| Formula | Space group | System | Method | Remark | Result | measured |
|---|---|---|---|---|---|---|
| MnS₂ (manganese sulfide) | P6₃mc | ↑↓↑↓ spin order | MS-PBEl | - | max. atomic spin moment ms 2.961 μ_B; ΔE vs. the calculation with initially parallel spins 0.367 meV per Mn atom | MnS2 (pyrite, Pa-3): ordered moment 5 μB (for Mn) |
| TiPd2Cu4 | C2/m | - | BEEF-vdW | - | density of electronic states g(E) within roughly 0.2 eV on either side of the Fermi level 0.438 states/eV per atom | - |
| C₁₀H₆F₆N₂O₂ | P1̄ | - | DFT (LDA) | doubtful | hole effective mass (harmonic mean over directions) 6.589 m₀ | - |
| BaSr₂CaS₄ (barium strontium calcium sulfide) | Cmmm | under biaxial strain of -3% in the (001) plane | MS0 | - | calculated minimum direct band gap 2.805 eV | - |
| intermetallic Ru₃Pt₂Ag | Cm | - | DFT-r2SCAN | - | formation energy 0.17 eV atom⁻¹ | - |
| Cd4Zn2S3Te3 | Cm | -1% biaxial strain in the (001) plane | DFT-HSE06 | - | calculated band gap 0.99 eV | - |
| LiNbO3-type ZnGeO₃ | R3c | under biaxial strain of -0.8% in the (112̄0) plane | DFT-PBEsol | - | median optical transition energy 9.010 eV; strain energy 1.573 meV per atom; avg. in-plane stress (+ = tension) -3.105 GPa | - |
| MgHg4S2Se3 | R3m | -0.75% biaxial strain in the (0001) plane | DFT-r2SCAN | - | calculated band gap 0.00 eV | - |
| Zr₃InN₂ (zirconium indium nitride) | P6₃/mmc | - | TM | doubtful: it includes the strain energy of another functional's geometry | formation energy -1.41 eV atom⁻¹ | - |
| Sb₃Ga₂N₅ | I4̄m2 | - | revTPSS | - | density of electronic states g(E) within roughly 0.2 eV on either side of the Fermi level 0.224 states/eV per atom | - |
| Sr₂AgO₂I | R3̄m | - | SOGGA | without LO-TO splitting | maximum zone-center phonon frequency (no LO-TO splitting) 544 cm-1 | - |
| TaAu | P4/mmm | - | DFT-PBEsol | - | density of electronic states g(E) within roughly 0.2 eV on either side of the Fermi level 0.689 states/eV per atom; Fermi velocity averaged over the Fermi surface 6.165 10⁵ m/s; GH 81.25 GPa; Young's modulus (Voigt–Reuss–Hill average) 216.8 GPa; elastic modulus C11 321.8 GPa; elastic modulus C12 136.5 GPa | - |
| Ru2RhNiAl4 | P4mm | - | DFT-HSE06 | - | calculated band gap 0.00 eV | - |
| LaY₂ScP₄ (lanthanum yttrium scandium phosphide) | Imma | under biaxial strain of -2.25% in the (001) plane | DFT-PBEsol | - | atomic volume 21.6 Å³ per atom | - |
| intermetallic Ba₆Zn₂GaIn₃ | Immm | - | DFT-r2SCAN | - | atomic volume 36.7 Å³ per atom | - |
| CuGa2AsS2 | I-4m2 | - | MVS | - | hole effective mass (harmonic mean over directions) 0.452 m₀ | - |
| Pu2O2S | P-3m1 | +1.6% uniaxial strain along [0001] | HSE12s | - | atomic volume 18.5 Å³ per atom | unstrained Pu2O2S (P-3m1): volume 18.13 Å³/atom (diffraction) |
| MnRu4Si3 | I4/mmm | on the lattice of MnRu4Ge3 | DFT-PBEsol | - | calculated band gap 0.00 eV | - |
| CrCdO₂ (chromium cadmium oxide) | R3̄m | - | PET-OMat-S (machine-learned potential) | - | atomic volume 13.4 Å³ per atom | - |
| AuCuFe₂O₄ (gold copper iron oxide) | P6̄m2 | under biaxial strain of -1.2% in the (0001) plane | DFT-PBEsol | doubtful: it relaxed to a cell whose proportions differ from the given one's by over 8% | density of electronic states g(E) within roughly 0.2 eV on either side of the Fermi level 0.824 states/eV per atom; spin polarization P close to the Fermi level -86.70 %; max. atomic spin moment ms 1.039 μ_B; strain energy 2.418 meV per atom; avg. in-plane stress (+ = tension) -3.223 GPa | - |
| intermetallic Pd₄In₃ | R3̄ | - | PET-OMAD-S (machine-learned potential) | without LO-TO splitting | maximum zone-center phonon frequency (no LO-TO splitting) 190 cm-1 | - |
| Hf2PdNi3Al2 | P3m1 | - | BEEF-vdW | doubtful: it includes the strain energy of another functional's geometry | formation energy -0.64 eV atom⁻¹ | - |
| MnNiGe (manganese nickel germanide) | P6₃/mmc | parallel (FM) spin order | WC | - | magnetic moment per atom 0.96 μB/atom | - |
| intermetallic Hf₄InAl | Cmmm | constrained to the Hf₄InSn lattice | DFT-HSE06 | - | calculated band gap 0.00 eV | - |
| CuPN2 | I-42d | +1.6% biaxial strain in the (100) plane | DFT-HSE06 | - | calculated band gap 3.37 eV | - |
| TiBi2AlO6 | R3 | - | DFT-PBEsol | - | lowest ω_opt(Γ) (< 0 if imaginary) 72.22 cm-1 | - |
| Fe3TlCd2 | P4/mmm | - | DFT-PBEsol | - | elastic modulus C11 183.8 GPa; elastic modulus C12 45.94 GPa; elastic modulus C13 96.49 GPa; elastic modulus C33 127.1 GPa; elastic modulus C44 58.22 GPa; VRH Poisson's ratio 0.344 | - |
| PdIn₂F₅ (palladium indium fluoride) | P4/mmm | under biaxial strain of +1% in the (001) plane | DFT-PBEsol | - | calculated band gap 0.00 eV | - |
| theta-TaN | - | under biaxial strain of -3.6% in the (101̄0) plane | DFT-HSE06 | doubtful | calculated band gap 0.28 eV | unstrained TaN (ε, hexagonal, P-62m): band gap 0 eV (a metal, no gap) |
| CaEuFe₄Si₄ (calcium europium iron silicide) | Cmmm | under biaxial strain of -1% in the (010) plane | DFT-HSE06 | - | calculated band gap 0.00 eV | - |
| intermetallic YCrRh₆ | P4/mmm | - | DFT-PBEsol | - | formation energy -0.28 eV atom⁻¹ | - |
| intermetallic V₃Cr₅ | P4/mmm | under biaxial strain of +2% in the (110) plane | DFT-PBEsol | - | atomic volume 12.0 Å³ per atom | - |